With PBE, we obtain for a free-standing 2D crystal of Sn₂CrMoTe₆ a calculated E_g of 0.21 eV.

With SevenNet-l3i5 (machine-learned potential), we obtain for LaScSi₂O₇ [C2, monoclinic] a bulk modulus B of 132 GPa.

Calculations on BeZnS2 [P3m1] (-3% biaxial strain in the (0001) plane) with GW (G₀W₀@PBE) yield a calculated direct band gap of 4.212 eV.

Calculations on cubic perovskite barium titanium oxide with GW (G₀W₀@PBE) yield a calculated direct band gap of 3.175 eV. In experiments on BaTiO3 (Pm-3m), the band gap is 3.41 eV (thermal gap from high-temperature equilibrium conductivity (above 600 C), conductivity minimum vs PO2).

With r2SCAN, we obtain for TiVO₃ [R3c, rhombohedral] ((101̄0) in-plane biaxial strain of +1%) a magnetization M of 0.00 μB/atom.

With optB88-vdW, we obtain for ordered HfGe₀.₅Si₀.₅Te [P4̄m2, tetragonal] ((001) in-plane biaxial strain of +3%) a mean density of states in a window of roughly ±0.2 eV centred on E_F of 0.204 states/eV per atom.

With PET-OMat-S (machine-learned potential), we obtain for PbGe₃SeSTe₂ [Pm, monoclinic] (remark: without LO-TO splitting) a highest Γ-point phonon frequency of 249 cm-1.

With MACE-MPA-0 (machine-learned potential), we obtain for SrCaZr2O6 [Fm-3m] a shear modulus (VRH average) of 84.49 GPa, an aggregate Young's modulus Y (VRH) of 215.4 GPa, an elastic stiffness coefficient c11 of 322.2 GPa, an elastic stiffness coefficient c12 of 77.72 GPa, an elastic stiffness coefficient c44 of 65.73 GPa and a Poisson's ratio (Voigt–Reuss–Hill average) of 0.275.

With GW (G₀W₀@PBE), we obtain for cubic perovskite calcium tin oxide a calculated direct band gap of 5.007 eV.

With r2SCAN, we obtain for Au₃In₂Ag [C2/m, monoclinic] (at 2 GPa) a volume per atom of 19.2 Å³ per atom.

Calculations on 1T-hafnium(IV) selenide [P3̄m1, trigonal] (-1.5% biaxial strain parallel to (0001), zero out-of-plane strain) with PBE+D3(BJ) yield a lowest q = 0 optical phonon frequency ν_opt (minus sign if imaginary) of 92.91 cm-1.

Calculations on Cr₃P [I4̄2m, tetragonal] with PET-OMat-S (machine-learned potential) yield a heat of formation of -0.33 eV per atom. Experiment gives Cr3P (I-4) a formation enthalpy of -184.2 kJ/mol (powder, 298.15 K, Knudsen effusion and DSC).

With PBEsol, we obtain for FeCo₇ [P6̄m2, hexagonal] ((0001) in-plane biaxial strain of -0.8%) (remark: doubtful) a total energy per atom referenced to zero strain of 2.410 meV atom⁻¹.

With SevenNet-l3i5 (machine-learned potential), we obtain for LiNiO6Cl [P312] a volume per atom of 10.4 Å³ per atom.

With PBE, we obtain for HfTiTe4 [Pc] a volume per atom of 27.6 Å³ per atom.

Calculations on ordered Hf₀.₅Zr₀.₅O₂ [Pmn2₁, orthorhombic] (at 2 GPa) with PBE (remark: doubtful) yield a conduction-band effective mass of 1.02 m_e.

With r2SCAN, we obtain for Fe3Al [Fm-3m] (at 2.5 GPa) a mean Fermi velocity ⟨v_F⟩ of 3.026 10⁵ m/s and a highest spin magnetic moment among all atomic sites of 2.554 μB. In the lab, Fe3Al (Fm-3m) at ambient pressure shows an ordered moment of 1.46 μB (for Fe, Fe II site, average).

Calculations on zinc-blende lead sulphide with rev-vdW-DF2 yield a volume per atom of 35.9 Å³ per atom. Measurements on PbS (Fm-3m) find a volume of 25.86 Å³/atom (120 K, diffraction).

With PBE, we obtain for BaMg₂Sb₂ [P3̄m1, trigonal] a heat of formation of -0.78 eV per atom.

Calculations on Cd₂HgS₂Se [P3m1, trigonal] (+1.6% biaxial strain parallel to (0001), zero out-of-plane strain) with r2SCAN (remark: without LO-TO splitting) yield a highest Γ-point phonon frequency of 272 cm-1.

Calculations on BaSrPt2As2 [P-3m1] (-2% uniaxial strain along [11-20]) with PBEsol yield a calculated E_g of 0.00 eV.

With PBE, we obtain for Hf3CN2 [Cmmm] a heat of formation of -1.54 eV per atom.

Calculations on In₃PAs₂ [P3m1, trigonal] (+3% biaxial strain parallel to (0001), zero out-of-plane strain) with PBE yield an average distance from each atom to its closest neighbor of 2.667 Å, a distance from phosphorus to the closest atom in its first coordination shell of 2.609 Å and a distance from phosphorus to the furthest atom in its first coordination sphere of 2.682 Å.

With PET-OMat-S (machine-learned potential), we obtain for IrCo₂ [P3m1, trigonal] ((0001) in-plane biaxial strain of -1%) a volume per atom of 12.2 Å³ per atom.

Calculations on ordered CdS₀.₂₅Se₀.₅Te₀.₂₅ [P3m1, trigonal] with PBEsol (remark: without LO-TO splitting) yield a highest Γ-point phonon frequency of 267 cm-1.

With PBE+D3(BJ), we obtain for molybdenum sulfoselenide [P6̄m2, hexagonal] ((0001) in-plane biaxial strain of -0.75%) a lattice strain perpendicular to the (0001) planes of 0.286 %.

With PBEsol, we obtain for carborundum [Cm, monoclinic] a volume per atom of 10.9 Å³ per atom. As measured, SiC (R3m) has a volume of 10.35 Å³/atom (diffraction).

With r2SCAN, we obtain for Hf₂NbN₃ [I4/mmm, tetragonal] (-2.4% axial strain in the [001] direction) a mean density of states in a window of roughly ±0.2 eV centred on E_F of 0.321 states/eV per atom, a total energy per atom referenced to zero strain of 12.29 meV atom⁻¹ and a longitudinal stress in uniaxial tension (+) or compression (−) of -15.03 GPa.

Calculations on L12 Fe3Pd [Pm-3m] with PBEsol yield a ρ_calc of 9.213 g/cc, an average distance from each atom to its closest neighbor of 2.594 Å, a cell parameter a of 3.669 Å and a ⟨d⟩ from the Pd site to its 12 NNs of 2.594 Å. In experiments on it, a = 3.818 Å (diffraction).

With MACE-MPA-0 (machine-learned potential), we obtain for ordered In₀.₅Ga₀.₅N [P3m1, trigonal] (uniaxially strained by -1.5% along [112̄0], zero transverse strain) (remark: without LO-TO splitting) a highest Γ-point phonon frequency of 645 cm-1.

Calculations on Ba₂HfRuO₆ [P4/mmm, tetragonal] with r2SCAN (remark: not the ground state) yield a volume per atom of 13.7 Å³ per atom.

With rev-vdW-DF2, we obtain for Ti₃ReSe₈ [P6̄m2, hexagonal] (at 0.5 GPa) a volume per atom of 21.2 Å³ per atom.